DFT results

compound; space group; case; theory; result; expt.
LaAgZnTeO6; P21; -; HSE06 hybrid DFT; calculated least direct gap 3.02 eV; -
AlTiSiO5; Pnma; -; r2SCAN+U; calculated least direct gap 1.67 eV; -
PbS5; P21/m; -; HSE06 hybrid DFT; calculated least direct gap 0.78 eV; -
orthorhombic SiAs2; Pbam; no spin; r2SCAN+rVV10; calculated least direct gap 1.25 eV; -
Sr3Al2O6; P21/c; -; HSE06 hybrid DFT; "calculated least direct gap 5.32 eV; density 4.08 g/cm³; energy above competing phases 6 meV/atom"; Sr3Al2O6 (Pa-3): band gap = 6.3 eV
Ca2Sn3O8; R-3m; -; HSE06 hybrid DFT; calculated least direct gap 4.38 eV; -
CuScO2; P3m1; -; r2SCAN+U; calculated least direct gap 2.50 eV; CuScO2 (3-layer polytype, R-3m): optical gap = 3.88 eV (powder, UV-vis absorption spectra)
InSbSiO6; P312; -; HSE06 hybrid DFT; "calculated least direct gap 4.46 eV; calculated band gap with spin-orbit coupling 4.28 eV; density 6.19 g/cm³; energy above competing phases 85 meV/atom"; -